Computed values

As2CaNi2 in P4/nmm by HSE06 → calculated band gap 0.00 eV; vs lab value: As2CaNi2 (I4/mmm): band gap 0 eV (a metal, no gap)
Ag2Cl6Cu in P2_1/c by r2SCAN+U+rVV10 → magnetisation 0.058 T, spin polarisation at Fermi level -2 %
C16H16O14U in P-1 by r2SCAN+rVV10 → distance to the next valence band 0.36 eV
SrHf3As4 in P63/mmc by r²SCAN → plasma frequency 3.25 eV, rms Fermi velocity 5.60 ×10⁵ m/s, resistivity times mean free path 27.0 ×10⁻¹⁶ Ω m², lowest plasma frequency 2.54 eV, highest plasma frequency 3.56 eV, resistivity times mean free path along best axis 23.2 ×10⁻¹⁶ Ω m²
Y3S4 in Cmmm by r²SCAN → formation energy -2.38 eV/atom
TlCuTe in P-6m2 by r2SCAN+rVV10 → volume 27.2 Å³/atom
AgMg2Nd in Fm-3m by r²SCAN → mean Bader charge (Nd) 0.66 e, mean Bader charge (Mg) 0.97 e, mean Bader charge (Ag) -2.61 e
Pd4SrZn6 in P-6m2 by r²SCAN → mean Bader basin volume (Sr) 18.3 Å³, mean Bader basin volume (Pd) 20.4 Å³, mean Bader basin volume (Zn) 14.4 Å³
FeGaNbRh in F-43m by r²SCAN → largest spin moment within a sphere 2.21 μB
Au4Ba2Ga3Sb in P-4m2 by r²SCAN → states at the Fermi level 0.57 per eV per atom
Cd2IP3 in C2/c by r2SCAN shifted to the HSE06 gap → refractive index at 589 nm (along b) 3.36, refractive index at 589 nm (at 21° from a) 3.40, refractive index at 589 nm (at 31° from c) 3.45
LaAcN2 in R-3m by r²SCAN → electron density of states mass 0.73 m_e, effective density of conduction states at 300 K 1.6e+19 per cm³, distance to the next conduction band 3.36 eV, hole mass 0.66 m_e, hole density of states mass 2.1 m_e, effective density of valence states at 300 K 7.8e+19 per cm³
O6PtTaZn in P4_2nm by r²SCAN → electrons per atom (filled shells, Zn 3d) 9.9, band centre from the Fermi level (filled shells, Zn 3d) -4.54 eV, electrons per atom (filled shells, Pt 5d) 7.3, band centre from the Fermi level (filled shells, Pt 5d) -4.38 eV, electrons per atom (filled shells, Ta 5d) 2.3, band centre from the Fermi level (filled shells, Ta 5d) -4.33 eV
Cl6CsK2Np in P2_1/c by r2SCAN+U → other spins edge below the valence band top 2.35 eV, other spins edge above the conduction band bottom 0.64 eV
BaAg2SiSeS3 in P1 by r2SCAN shifted to the HSE06 gap → calculated onset above band gap 1.31 eV, onset of direct absorption at 10 per μm 3.59 eV, direct absorption at 589 nm 0.045 per μm, efficiency of an ideal solar cell 0.5 μm thick by direct absorption 4.6 %
CrO6SrTe in P312 by HSE06 → calculated least direct gap 2.92 eV, calculated band gap with spin-orbit coupling 2.92 eV
Cs2KGdAt6 in Fm-3m by r2SCAN+rVV10 shifted to the HSE06 gap → refractive index at long wavelengths 1.87, electronic permittivity 3.50, refractive index at 589 nm 1.93, Abbe number 20, onset of direct absorption at 1 per μm 3.70 eV, calculated onset above band gap 0.07 eV
HfTiMoZn in P4mm by r²SCAN → shear modulus 42.8 GPa, Young's modulus 116 GPa, Poisson ratio 0.36, density 9.49 g/cm³, hydrostatic bulk modulus 133 GPa, universal anisotropy index 0.43
MgPd2Bi in Fm-3m by r²SCAN → interband ε2 (0.5 eV) 26, interband ε2 (0.75 eV) 60, interband ε2 (1 eV) 20, interband ε2 (1.25 eV) 14, interband ε2 (1.5 eV) 16, interband ε2 (2 eV) 21
BaRh2Si2 in Fddd by r²SCAN → resistivity times mean free path along worst axis 40.1 ×10⁻¹⁶ Ω m²
LaMg5 in Cmmm by r²SCAN → field gradient Vzz (La) 3.52 ×10²¹ V/m², field gradient's asymmetry (La) 0.77, quadrupole coupling size (La) 17.5 MHz, highest NQR line (La) 3.52 MHz
Au12La2Pd5 in R-3m by r²SCAN → mean Bader basin volume (La) 21.5 Å³, mean Bader basin volume (Pd) 16.2 Å³, mean Bader basin volume (Au) 19.8 Å³
La5NS4 in R-3m by r²SCAN → mean Bader charge (La) 1.61 e, mean Bader charge (N) -1.87 e, mean Bader charge (S) -1.54 e
CdCl5In2Li in Cmc2_1 by r2SCAN+rVV10 → electrons per atom (filled shells, Cd 4d) 10, band centre from the valence band top (filled shells, Cd 4d) -8.41 eV, electrons per atom (filled shells, In 5s) 1.9, band centre from the valence band top (filled shells, In 5s) -2.35 eV, electrons per atom (filled shells, In 5p) 0.8, electrons per atom (filled shells, Cl 3p) 5.6
Gd2GeO5 in C2/c by r²SCAN → hole mass (at 2° from c) 1.6 m_e, hole mass (along b) 16 m_e
HfNi2Sn2 in P4/nmm by r²SCAN → nearest neighbours (Ni–Sn) 2.39 Å, nearest neighbours (Hf–Ni) 2.96 Å
CuAl2(SeO3)4 in P21/c by HSE06 → sizes of the largest moments within atomic spheres (Cu) 0.77 μB
Ag3Au2Y4 in P-3m1 by r²SCAN → mean Bader charge (Y) 1.62 e, mean Bader charge (Ag) -0.95 e, mean Bader charge (Au) -1.83 e
GeMgO5Si in C2/c by r²SCAN → quadrupole coupling size (Ge) 49.4 MHz, highest NQR line (Ge) 7.99 MHz, field gradient Vzz (Si) 1.44 ×10²¹ V/m², field gradient's asymmetry (Si) 0.36
GaNb5Sb2 in I4/mcm by r²SCAN → colour CIELAB (L*) 78, colour CIELAB (a*) 1, colour CIELAB (b*) 3, colour CIELAB (C*) 3
CuScS2 in P2/m by r²SCAN → formation energy -1.49 eV/atom
MnPaSeS2 in P21/m by HSE06 → calculated band gap 1.04 eV